First-principles data

the Sr-Co-Hg-Ga compound SrCoHgGa2 (P4/mmm) was studied in PBEsol, where its formation energy per atom equals -0.3 eV atom⁻¹.
the yttrium gallium aluminum silicide Y2GaAl4Si (Amm2) (+0.75% isotropic strain within the (001) plane) was studied in r²SCAN+SOC, where its near-Fermi-level density of states (DOS, window half-width ≈ 0.2 eV) equals 0.227 states/eV per atom.
Within r²SCAN+D3(BJ), Ta2ReTe3S3 (Cm) is found to have a near-Fermi-level density of states (DOS, window half-width ≈ 0.2 eV) of 0.290 states/eV per atom.
the Pd-Ni compound Pd3Ni2 (C2/c) (magnetic moments reversed on every other (001) plane) was studied in r2SCAN, where its mass density equals 10.74 g cm⁻³ and its ⟨dNN⟩ equals 2.577 angstrom.
the uranium platinum arsenide UPtAs2 (P4/nmm) was studied in PET-OMat-S (machine-learned potential), where its lowest optical phonon frequency at Γ (imaginary shown as negative) equals 48.94 cm-1.
In the lab, YSe (Fm-3m) shows a volume of 23.19 Å³/atom (diffraction). B1 yttrium monoselenide was studied in SOGGA, where its V/N equals 23 A^3/atom.
CrPt4Au3 (I4/mmm) was studied in PBEsol, where its mass density equals 19.13 g cm⁻³, its ⟨dNN⟩ equals 2.748 angstrom, its a-axis length equals 3.958 angstrom, its lattice constant c equals 15.77 angstrom and its average distance from the Au site to its 12 nearest neighbors equals 2.810 angstrom.
the Ag-In compound AgIn (Pm-3m) was studied in SCAN (remark: doubtful: it includes the strain energy of another functional's geometry), where its relative energy E_rel (reference: P4mm structure) equals 39.38 meV per atom.
Within LDA, Zr2NiGeSi (C2/m) is found to have a near-Fermi-level density of states (DOS, window half-width ≈ 0.2 eV) of 0.593 states/eV per atom.
Ru2PdNiSiGe3 (Pm) was studied in r2SCAN, where its near-Fermi-level density of states (DOS, window half-width ≈ 0.4 eV) equals 0.334 states/eV per atom.
Ca2SnO4 (calcium orthostannate) (Pbam) (+3% isotropic strain within the (001) plane) was studied in PET-MAD-S 1.6 (machine-learned potential), where its strain energy per atom equals 17.75 meV per atom and its mean in-plane stress (negative in compression) equals 7.054 GPa.
Within PBEsol, Zn3STe2 (P3m1) (uniaxial strain ∥ [1-100]: +1%) (remark: doubtful: the gap is so narrow that the bands may be inverted) is found to have an electron effective mass m* of 0.11 m0.
Ni12AlP3 (P4/mmm) (-0.8% biaxial strain in the (100) plane) was studied in r2SCAN, where its V/N equals 10 A^3/atom.
Within PBEsol, Hf4C3O (R-3m) is found to have a formation energy per atom of -1.4 eV atom⁻¹.
LiSe (Cmce) was studied in HSE06, where its electron effective mass m* equals 0.55 m0.
Within r2SCAN, Zr2Fe8SiGe3 (Amm2) (spins ferromagnetic) is found to have a formation energy per atom of -0.3 eV atom⁻¹.